Within r2SCAN meta-GGA, ordered Cs₀.₇₅Rb₀.₂₅AuO (Imm2) is found to have a compression modulus of 27 GPa.
Within PET-OMat-S (machine-learned potential), MgBePb₂P₄ (I-4) is found to have a compression modulus of 56 GPa.
Within SevenNet-0 (machine-learned potential), ordered CsRbTe₀.₂₅Se₀.₇₅ (I4mm) is found to have a compression modulus of 12 GPa.
Within PET-OMat-S+D3(BJ) (machine-learned potential), LaH₂I (P-3m1) is found to have a compression modulus of 34 GPa.
As measured, ZnSnSb2 (I-42d) has a bulk modulus of 52.6 GPa (polycrystal, from pulse-echo speeds of sound extrapolated to zero porosity). Within DFT (PBEsol), ZnSnSb2 (I-42d) is found to have a compression modulus of 47 GPa.
ordered Mg₀.₂₅Cd₀.₂₅Zn₀.₅S (I-42m) was studied in DFT (PBEsol), where its compression modulus equals 68 GPa.
Within DFT (PBEsol), Sr₂Ag₂In (P4/mbm) is found to have a compression modulus of 38 GPa.
Mg₅Rh₆Sn (Cmmm) was studied in DFT (PBEsol), where its compression modulus equals 139 GPa.
Within DFT (PBEsol), ordered MgAs₁.₇₅P₀.₂₅ (P1) is found to have a compression modulus of 47 GPa.
K₂Rb₂CdP₂ (R3m) was studied in r2SCAN meta-GGA, where its compression modulus equals 17 GPa.
Sr₂RhZn (R3m) was studied in MACE-MPA-0 (machine-learned potential), where its compression modulus equals 23 GPa.
Within DFT (PBEsol), Ti₃Fe₅RuSi₂Ge (Cm) is found to have a compression modulus of 246 GPa.
Within PET-MAD-S 1.6 (machine-learned potential), AgSi2As3 (Cc) is found to have a compression modulus of 67 GPa.
Hf₄RhPd (Cmmm) was studied in DFT (PBEsol), where its compression modulus equals 155 GPa.
ordered Hg₀.₅Zn₀.₅Se (I-42d) was studied in Stillinger-Weber (force field), where its compression modulus equals 58 GPa.
Within PET-OMat-S (machine-learned potential), ThTlTe₂Br (P2₁/m) is found to have a compression modulus of 15 GPa.